Calculated properties

Cs4Cu3NiAs4 (P1) by PBEsol => ΔEf -0.28 eV atom⁻¹
Li2MnF5 (C2/c) by DD-r²SCANH => calculated widest gap in the density of states around EF 7.601 eV, calculated ε(lowest unoccupied) − ε(highest occupied) 7.601 eV, largest atomic spin magnetic moment 3.537 μB
MgBe2N2 (P-3m1), (10-11) surface, 11.4 Å film by TASK (remark: doubtful) => calculated band-gap energy 3.66 eV
NbW4Mo (Amm2), (010) surface plane, 6.3 Å slab by PBEsol (remark: doubtful: the cells may differ in a second way, such as a distortion that only some of them made, so their differences needn't come from the stated change) => density of states within about 0.2 eV of the Fermi energy 0.974 states/eV per atom
Mg4Pd2GaAl (P-6m2), (11-20) surface, 8.8 Å film by HSE06 (remark: doubtful: it includes the strain energy of another functional's geometry) => surface formation energy 1.17 J/m²
TiPtNi3Al5 (P1), neutral Ni vacancy (next to 8 Al, 2 Ni and 2 Pt), 30-atom cell, from the pure elements by PBEsol => formation energy 1.17 eV
Pt3Ga (I4/mcm) by r²SCAN => volume 15.0 Å^3/atom [experiment: Pt3Ga (P4/mbm): volume 14.76 Å³/atom (diffraction)]
Sr2Au3Ga6 (P31m), point defect V_Ga^{0} (3-fold site), 33-atom supercell by r²SCAN+SOC => density of states within about 0.4 eV of the Fermi energy 0.376 states/eV per atom
MnNi2Al3, thin film exposing the (110) face, slab thickness of about 8 Å by TM => work function φ 4.76 eV
In3GaTe3S (Cm), point defect S_In^{0} (4-fold site), 32-atom supercell by HSE06 => calculated widest gap in the density of states around EF 0.438 eV, calculated ε(lowest unoccupied) − ε(highest occupied) 0.000 eV
TaNb4Si3 (C2/c), point defect Ge_Si (next to 8 Nb and 2 Si), 1/12 substitution by PET-MAD-S 1.6 (machine-learned potential) => substitution energy E_sub 0.60 eV
Sn3SeTe2 (P-3m1), point defect Cl_Se, 1/4 substitution by CAM-B3LYP (remark: doubtful) => total spin magnetic moment of the cell 1 μB
Mg2LaAu4Zn (R-3m), (11-20) surface plane, 11.3 Å slab by PBEsol => work function φ 3.95 eV
Ag4Si (P-421c), (110) surface, 7.7 Å film by PBEsol (remark: doubtful) => density of states within about 0.2 eV of the Fermi energy 0.256 states/eV per atom
HfTi5Ni4Zn2 (I4/mmm) by PET-OMat-S (machine-learned potential) (remark: doubtful: the cell and its end members may not have kept one structure) => formation energy referenced to the P4/mmm phases of Ti3Ni2Zn and Hf3Ni2Zn -4.368 meV atom⁻¹
Sn2Si3C4Ge (Imm2), (010) surface plane, 6.9 Å slab by HSE06 => calculated band-gap energy 0.00 eV
La2Au3AgAl4 (P-4m2), neutral La vacancy, 30-atom cell, from the pure elements by r²SCAN => formation energy 4.17 eV
Mn4Co3Ni (I4/mmm) by r²SCAN => volume 11.7 Å^3/atom
Rh6CoPt2, thin film exposing the (100) face, thickness: approx. 11 Å, indexing: ordered cell, substitution: Ir for outermost Rh by HISS (remark: doubtful: the cells may be in different spin or electronic states, so their differences needn't come from the stated change) => net magnetic moment μ 1.30 μB/atom
Ni2AgCuIn2 (P3m1) by MACE-MPA-0 (machine-learned potential) => volume 15.6 Å^3/atom
RuPS (P2_1/c) by HSE06 => calculated minimum vertical band gap 1.917 eV
Ti5NbC2N4 (P3m1), point defect V_Ti^{0} (site 3 of 5), 48-atom supercell by PBEsol => density of states within about 0.4 eV of the Fermi energy 0.326 states/eV per atom
Ti8CuNi2Pt (I4/mmm) by PBEsol => polycrystalline longitudinal elastic wave velocity vl 5.792 km s⁻¹, speed of sound (shear waves, polycrystal) 2.974 km s⁻¹, θD from elastic constants 405.1 K
Ir3Rh (P6_3/mmc), (0001) surface plane, 4.4 Å slab by r²SCAN+rVV10 => work function φ 5.44 eV
Zn5Cd3Hg2Se2Te8 (Pm) by PET-OMat-S (machine-learned potential) => bulk modulus B 39 GPa
Bi2InS4Cl (C2/m), point defect Si_Bi, 1/6 substitution by r²SCAN => calculated widest gap in the density of states around EF 1.164 eV, calculated ε(lowest unoccupied) − ε(highest occupied) 1.164 eV
MgLa2Pt3Sn4 (C222), Bi substituting for Sn (site 3 of 3), 1 in 12 by BEEF-vdW => density of states within about 0.4 eV of the Fermi energy 0.406 states/eV per atom
Zr2ZnAl, thin film exposing the (010) face, thickness: approx. 8 Å, indexing: ordered cell, substitution: Sn for outermost Al by r²SCAN => work function φ 3.45 eV
MgRh2Zn3 (P21/m), (010) surface, 4.0 Å film by PBEsol+DMFT => calculated band-gap energy 0.00 eV
NiZnAs (P4/nmm), point defect Zn_Ni^{0}, 24 atoms per supercell, pure elements as reference by rev-vdW-DF2 (remark: doubtful: it includes the strain energy of another functional's geometry) => formation energy 1.07 eV
TlZnCl3 (C2/m), (001) surface plane, 4.9 Å slab by vdW-DF3-opt1 (remark: doubtful: it includes the strain energy of another functional's geometry) => surface formation energy 0.12 J/m²
Ta3Nb2N5 (P-6m2), point defect V_N^{0} (next to 6 Nb), 40-atom supercell by PBEsol => density of states within about 0.4 eV of the Fermi energy 0.217 states/eV per atom